First-principles data

- antifluorite dimagnesium germanide, Br on the Ge site, 1 in 16: TASK calculated largest gap near EF 0.484 eV, calculated energy of the lowest unoccupied state relative to the highest occupied state 0.000 eV; vs expt.: undoped Mg2Ge (CaF2 type, Fm-3m): band gap 0.57 eV (indirect, optical)
- monoclinic Cs5Br3I2 in No. 12, neutral Br vacancy defect (5-fold site), 30-atom cell: hybrid DFT (HSE06) calculated largest gap near EF 3.991 eV, calculated energy of the lowest unoccupied state relative to the highest occupied state 0.307 eV, total magnetic moment per cell 1 μ_B, maximum atom-resolved spin moment 0.029 μ_B
- tetragonal RbCaH2F in No. 123, Cs on the Rb site, 1 in 6: DD-r2SCANH calculated largest gap near EF 5.943 eV, calculated energy of the lowest unoccupied state relative to the highest occupied state 5.943 eV
- In2GaN3 in R3, neutral Ga vacancy (site 2 of 2), 24-atom cell: hybrid DFT (HSE06) calculated largest gap near EF 0.215 eV, calculated energy of the lowest unoccupied state relative to the highest occupied state 0.215 eV, total magnetic moment per cell 3 μ_B, maximum atom-resolved spin moment 0.624 μ_B
- MgP2 in Pna21: r2SCAN+D3(BJ)-ATM calculated largest gap near EF 1.532 eV, calculated energy of the lowest unoccupied state relative to the highest occupied state 1.532 eV
- tetragonal BeCdSe2 in No. 115, neutral Be vacancy defect, 32-atom cell: rev-vdW-DF2 calculated largest gap near EF 1.476 eV, calculated energy of the lowest unoccupied state relative to the highest occupied state 0.000 eV
- Sc2PbHfO6 in R3, Mg substituting for Sc (site 2 of 2), 1 in 8: hybrid DFT (HSE06) calculated largest gap near EF 3.072 eV, calculated energy of the lowest unoccupied state relative to the highest occupied state 0.916 eV, total magnetic moment per cell 1 μ_B, maximum atom-resolved spin moment 0.190 μ_B
- monoclinic CdZnSSe in No. 6: SOGGA calculated largest gap near EF 0.700 eV, calculated energy of the lowest unoccupied state relative to the highest occupied state 0.700 eV; vs expt.: Cd0.5Zn0.5S0.5Se0.5 (wurtzite, P63mc): band gap 2.45 eV (film, 300 K, optical transmission)